Crystal & Symmetry & Case & experimental value & Functional & Remark & Volume [Å³/atom] \\
\hline
HgNdNi$_{5}$ & Pnma, No. 62 & - & - & DFT-PBE & - & 14.8 \\
W2Ni3B5 & Imm2 & - & - & DFT-PBE & - & 9.8 \\
SiGe3 & P3m1 & +1.5% biaxial strain in the (0001) plane & - & Tersoff (force field) & - & 22.5 \\
PdCo3 & R-3m & - & - & EAM (force field) & - & 12.3 \\
MgScGaSnN$_{4}$ & Pm, monoclinic & - & - & DFT-PBEsol & - & 13.3 \\
TaWMoS$_{6}$ & P3m1, trigonal & -1.5% biaxial strain in the (0001) plane & - & rVV10 & - & 18.5 \\
CaCdO2 & P4/mmm & +1.2% biaxial strain in the (001) plane & - & DFT-PBE & - & 14.1 \\
tetragonal LaC$_{2}$ & I4/mmm, tetragonal & +1.6% uniaxial strain along [001] & unstrained LaC2 (I4/mmm): volume = 16.95 Å³/atom (diffraction) & MACE-MPA-0 (machine-learned potential) & - & 17.4 \\
Li$_{7}$Cu$_{2}$N$_{3}$ & R$\bar{3}$m, rhombohedral & - & - & DFT-PBE & - & 10.9 \\
LaFePtSn$_{2}$ & I$\bar{4}$m2, tetragonal & - & - & DFT-PBE & - & 22.9 \\
Nb2AsP & Imm2 & - & - & DFT-PBEsol & - & 16.6 \\
AsBiO4 & Cmcm & - & AsBiO4 (P21/c): volume = 13.35 Å³/atom (diffraction) & CHGNet 0.3.0 (machine-learned potential) & - & 16.2 \\
MgZn$_{7}$O$_{8}$ & C2/m, monoclinic & -0.5% biaxial strain in the (001) plane & - & rigid-ion Morse (force field) & - & 9.1 \\
rock-salt ScBi & Fm-3m & +0.5% uniaxial strain along [111] & - & PET-MAD-S 1.6 (machine-learned potential) & - & 27.3 \\
HfNbSi2C4 & P3m1 & -1.5% uniaxial strain along [0001] & - & DFT-PBEsol & - & 12.5 \\
NaLiCl2 & P4/mmm & -4.5% biaxial strain in the (001) plane & - & WC & - & 18.5 \\
YGa$_{2}$N$_{3}$ & P2$_{1}$/m, monoclinic & - & - & DFT-PBEsol & - & 12.8 \\
Ta2O5 & Cmmm & +1.5% uniaxial strain along [100] & unstrained Ta2O5 (Pmmm): volume = 12.73 Å³/atom (diffraction) & PET-OMat-S (machine-learned potential) & - & 14.2 \\
MnNBr & P$\bar{6}$m2, hexagonal & at 4 GPa & - & rVV10 & not the ground state & 17.3 \\
MoCo$_{2}$Si$_{6}$ & P$\bar{3}$m1, trigonal & at 5 GPa & - & SevenNet-l3i5 (machine-learned potential) & - & 13.3 \\
NiSb & Fm$\bar{3}$m, cubic & - & NiSb (P63/mmc): volume = 17.28 Å³/atom (diffraction) & DFT (LDA) & - & 16.8 \\
BaYMn2O5 & P4/mmm & - & BaYMn2O5 (P4/nmm): volume = 13.08 Å³/atom (diffraction) & DFT-PBEsol & not the ground state & 12.3 \\
zinc-blende AlSb & - & -3.6% biaxial strain in the (001) plane & unstrained AlSb (F-43m): volume = 28.86 Å³/atom (diffraction) & DFT-r2SCAN & - & 28.4 \\
Tl$_{2}$VCS & P$\bar{6}$m2, hexagonal & spins ferromagnetic & - & PW91 & doubtful & 20.5 \\
Ga5P2As3 & R3m & - & - & DFT-PBEsol & - & 21.6 \\
Pd$_{2}$Ni$_{5}$ & R$\bar{3}$m, rhombohedral & spins alternating (11-20) planes & - & DFT-PBEsol & - & 11.7 \\
thorutite (ThTi$_{2}$O$_{6}$) & - & - & volume = 12.86 Å³/atom (diffraction) & SevenNet-l3i5 (machine-learned potential) & - & 13.2 \\
gamma-Si3N4 & Fd-3m & - & Si3N4 (P63/m): volume = 10.40 Å³/atom (295 K, diffraction) & DFT-r2SCAN & - & 8.3 \\
Hf$_{2}$SnGeO$_{8}$ & Immm, orthorhombic & - & - & revTPSS & - & 11.8 \\
Pt2Mo-type VNi$_{2}$ & Immm, orthorhombic & +2% uniaxial strain along [100] & unstrained VNi2 (Immm): volume = 11.57 Å³/atom (diffraction) & DFT-r2SCAN & - & 11.2 \\
K$_{2}$SrH$_{2}$I$_{2}$ & P4/mmm, tetragonal & at 4 GPa & - & PBE+D3(BJ) & - & 28.6 \\
BaCaNb2O6 & P4/mmm & -2% biaxial strain in the (001) plane & - & PET-OMat-S (machine-learned potential) & - & 13.4 \\